Calculated properties

| crystal | symmetry | theory | Reuss-averaged bulk modulus at 300 K from r2SCAN with a Hubbard U correction [GPa] | observed |
|---|---|---|---|---|
| MgNiSiO<sub>4</sub> | Imma | r²SCAN+U, Reuss's bound at 300 K | 199.3 | - |
| CaNiMnO<sub>4</sub> | Pmc2<sub>1</sub> | r²SCAN+U, Reuss's bound at 300 K | 168.0 | - |
| scheelite-type LuVO4 | I41/a | r²SCAN+U, Reuss's bound at 300 K | 158.6 | LuVO4 (I41/amd): bulk modulus = 147 GPa (powder, high-pressure X-ray diffraction in methanol-ethanol) |
| CrBO<sub>3</sub> | Pnma | r²SCAN+U, Reuss's bound at 300 K | 192.3 | - |